| formula | symmetry | case | theory | remark | result | measured |
|---|---|---|---|---|---|---|
| orthorhombic RuNi5 | Pmmn, no. 59 | - | HSE06 | doubtful: it includes the strain energy of another functional's geometry | formation energy -0.05 eV/atom | - |
| rhombohedral B7N5P2 | R3m, no. 160 | Si at the B position (site 5 of 7), 14.3% Si doping | MS0 | - | density of electronic states g(E) within roughly 0.4 eV on either side of the Fermi level 0.075 states/eV per atom | - |
| InGa3BP5 | R3m | (11-20) surface, 3.8 Å film | HSE06 | - | computed energy gap 2.30 eV | - |
| B-Nb2O5 | C2/c | La substituting for Nb, 1 in 8 | r²SCAN-L | - | total spin magnetic moment of the cell 2 μ_B; largest on-site spin moment 0.927 μ_B | - |
| tetragonal InSnBi | I4mm, no. 107 | - | PBEsol | - | formation energy 0.03 eV/atom | - |
| tetragonal Pt9ZnIn2 | P4/mmm, no. 123 | Cd at the In position, substituted fraction x = 1/4 | r²SCAN+SOC | doubtful: it includes the strain energy of another functional's geometry | energy of substitution 0.79 eV | - |
| tetragonal RbK2OsO4 (100) surface | I-4m2, no. 119 | 12.7 Å thick film | PBEsol | - | surface formation energy 0.47 J/m^2 | - |
| rhombohedral CaLa3Pt8 | R3m, no. 160 | neutral Pt vacancy (site 2 of 4), 48-atom supercell, referenced to the pure elements | rev-vdW-DF2 | doubtful: it includes the strain energy of another functional's geometry | defect formation enthalpy ΔHf 2.53 eV | - |
| trigonal Ti3Mn8Ga | P3m1, no. 156 | Hf at the Ti position (next to 12 Mn and 4 Ti), substituted fraction x = 1/9 | MACE-MPA-0 (machine-learned potential) | - | energy of substitution 0.28 eV | - |
| Ga3BNAs3 | Cm | (010) surface, 7.3 Å film | HSE06 | - | computed smallest direct gap 1.749 eV | - |
| Sc4Pd4SnPb | P4/m | - | SCAN+rVV10 | doubtful: it includes the strain energy of another functional's geometry | mixing energy relative to Sc2Pd2Sn and Sc2Pd2Pb in the P4/mbm structure -0.133 meV per atom | - |
| SrTiO3 | R-3 | (10-11) surface, 17.8 Å film | HSE06 | - | EA 0.83 eV | SrTiO3 (perovskite, Pm-3m): electron affinity = 4.1 eV (single crystal) |